Simulation summary

With r²SCAN+rVV10, we obtain for monoclinic SrTiF$_5$ in C2/c, No. 15 a volume of 16 Å3/atom.

With HLE17, we obtain for monoclinic Sr$_2$Ca$_2$I$_3$Br$_5$ in Cm, No. 8 an average electron effective mass of 1.36 m₀.

With PET-OMAD-S (machine-learned potential), we obtain for trigonal Ca$_3$STe$_2$ in P$\bar{3}$m1, No. 164 a volume of 28 Å3/atom.

With DFT (PBEsol), we obtain for trigonal ordered Sn$_{0.25}$Si$_{0.25}$Ge$_{0.5}$ in P3m1, No. 156 a lowest optical-branch frequency at the BZ center (negative for an imaginary mode) of 33.32 cm⁻¹.

With SevenNet-l3i5 (machine-learned potential), we obtain for tetragonal Na$_2$AlGaSe$_4$ in I$\bar{4}$2m, No. 121 a volume of 24 Å3/atom.

Calculations on orthorhombic Rb$_2$PdSSe in Imm2, No. 44 with PET-OMat-S (machine-learned potential) yield a compression modulus of 28 GPa.

Calculations on tetragonal InP$_2$O$_4$Br in P4/mmm, No. 123 with r²SCAN+D4 yield an E$_f$ of -1.1 eV/atom.

With EAM (force field), we obtain for cubic MgZrPtAg in F$\bar{4}$3m, No. 216 a v$_L$ (polycrystal) of 4.539 km s⁻¹, a shear sound speed (polycrystalline) of 1.931 km s⁻¹ and a Debye temperature derived from elastic moduli of 245.1 K.

Calculations on tetragonal CaSn$_2$S$_3$ in I4/mmm, No. 139 with DFT (r2SCAN) yield a reflectance at 589 nm of 44.27 %, a 589 nm refractive index of 4.009, a 589 nm extinction coefficient of 1.920, a 193 nm refractive index of 1.546 and a 193 nm extinction coefficient of 2.025.

With HSEsol, we obtain for cubic NaSrHgBi in F$\bar{4}$3m, No. 216 a calculated minimum direct band gap of 0.546 eV.

Calculations on monoclinic K$_3$CrMo$_2$O$_6$ in C2/m, No. 12 with DFT (PBEsol) (remark: not the ground state) yield a crystal density of 5.315 g/cm^3, a nearest-neighbor distance averaged over all atoms of 2.157 Å, a cell length a of 5.185 Å, a cell length b of 8.967 Å, a lattice constant c of 6.383 Å and an angle β between the conventional lattice vectors a and c of 105.7 deg.

With DFT (r2SCAN), we obtain for pyrite-type GeN2 in Pa-3 a volume of 9 Å3/atom.

With DFT (PBEsol), we obtain for tetragonal indium(III) arsenate (InAsO$_4$) in I4$_1$/amd, No. 141 an elastic stiffness coefficient c$_{13}$ of 115.5 GPa, an elastic stiffness coefficient c$_{33}$ of 351.2 GPa, an elastic stiffness coefficient c$_{44}$ of 59.70 GPa, a Hill-averaged Poisson ratio of 0.326, a v$_L$ (polycrystal) of 6.059 km s⁻¹ and a shear sound speed (polycrystalline) of 3.077 km s⁻¹.

Calculations on tetragonal CoAlGe in P4/nmm, No. 129 with DFT (r2SCAN) yield a magnetic moment of 0.2 μ_B/atom.

Calculations on tetragonal ZnBAlS$_4$ in I$\bar{4}$, No. 82 with DFT (PBEsol) yield an E$_f$ of -0.8 eV/atom.

Experiment gives Nb2O5 (phase not stated) a density of 4.5 g/cm³. Calculations on Nb2O5 in C2/m with DFT (r2SCAN) yield a cell length a of 8.340 Å, a cell length b of 6.783 Å, a crystal density of 3.631 g/cm^3, a nearest-neighbor distance averaged over all atoms of 1.852 Å, an angle β between the conventional lattice vectors a and c of 128.4 deg and a shortest Nb nearest-neighbour distance of 1.814 Å.

Calculations on monoclinic MgZn$_3$S$_2$Te$_2$ in C2, No. 5 ([100] axis strained uniaxially by +1.6%) with evGW0@r²SCAN yield a calculated band-gap energy of 3.1 eV.

In the lab, CaGeO3 (Pnma) shows a volume of 10.32 Å³/atom (diffraction). Calculations on cubic CaGeO3 perovskite in Pm-3m with r²SCAN+D3(BJ) yield a volume of 10 Å3/atom.

With hybrid DFT (HSE06), we obtain for tetragonal Pd$_3$Ag in I4/mmm, No. 139 a calculated band-gap energy of 0.0 eV.

With DFT (PBEsol), we obtain for cubic Rb$_2$Pt in Fm$\bar{3}$m, No. 225 a Voigt–Reuss–Hill shear modulus of 6.91 GPa, a Young's modulus E in the Hill approximation of 18.06 GPa, an elastic stiffness coefficient c$_{11}$ of 28.25 GPa, an elastic stiffness coefficient c$_{12}$ of 9.28 GPa and an elastic stiffness coefficient c$_{44}$ of 5.58 GPa.

Calculations on hexagonal AgAuAl$_2$O$_4$ in P$\bar{6}$m2, No. 187 with PET-OMat-S (machine-learned potential) yield an elastic stiffness coefficient c$_{44}$ of 32.37 GPa and a Hill-averaged Poisson ratio of 0.308.

Calculations on orthorhombic Co$_4$ZrTaSi$_4$ in Cmmm, No. 65 with PBEsol+DMFT yield a largest screened d-shell local moment in the paramagnetic phase of 0.119 Bohr magnetons, an instantaneous d-shell moment (maximum over sites) of 1.342 Bohr magnetons and a QP mass enhancement of 1.216.

Calculations on Zr3V2Zn in P4/mmm with hybrid DFT (HSE06) (remark: not the ground state; doubtful: it relaxed to a cell whose proportions differ from the given one's by over 8%) yield a N(E) within ~0.2 eV of E$_F$ of 0.692 states/eV per atom, a Voigt–Reuss–Hill shear modulus of 44.98 GPa, a Young's modulus E in the Hill approximation of 119.1 GPa, an elastic stiffness coefficient c$_{11}$ of 174.2 GPa, an elastic stiffness coefficient c$_{12}$ of 99.96 GPa and an elastic stiffness coefficient c$_{13}$ of 74.33 GPa.

With PET-OMat-S (machine-learned potential), we obtain for rhombohedral Mg$_2$NiCu$_3$ in R$\bar{3}$m, No. 166 a compression modulus of 100 GPa.